Calculated properties

ZrB (R-3m) was studied in DFT (PBEsol), where its V/N equals 14 Å^3/atom. Within r2SCAN meta-GGA, Sr3Sb2O6 (P-1) is found to have a V/N of 18 Å^3/atom. AgAsO3 (C2/m) was studied in r2SCAN meta-GGA, where its V/N equals 12 Å^3/atom. In the lab, AgAsO3 (Pca21) shows a volume of 13.57 Å³/atom (diffraction). Within PBE0, Sr5(BO3)3Cl (C222_1) is found to have a V/N of 15 Å^3/atom. In the lab, it shows a volume of 14.64 Å³/atom (diffraction). YCrB4 (Pbam) was studied in r²SCAN+rVV10, where its V/N equals 10 Å^3/atom. In the lab, YCrB4 (Pbam) shows a volume of 9.87 Å³/atom (diffraction). BaCd (Pm-3m) was studied in r2SCAN meta-GGA, where its V/N equals 38 Å^3/atom. Mn3FeSi4 (R3) was studied in r2SCAN meta-GGA, where its V/N equals 12 Å^3/atom. zinc-blende CdSe (F-43m) was studied in r²SCAN+rVV10, where its V/N equals 28 Å^3/atom. In experiments on CdSe (P63mc), the volume is 28.05 Å³/atom (diffraction). GaTi4N3 (P63/mmc) was studied in r2SCAN meta-GGA, where its V/N equals 11 Å^3/atom. Within r2SCAN meta-GGA, TaZn2Al (P4/mmm) is found to have a V/N of 15 Å^3/atom. Within r2SCAN meta-GGA, CaLa2Ag4Al7 (Immm) is found to have a V/N of 21 Å^3/atom. NaAlPH (P6_3mc) was studied in r2SCAN meta-GGA, where its V/N equals 17 Å^3/atom.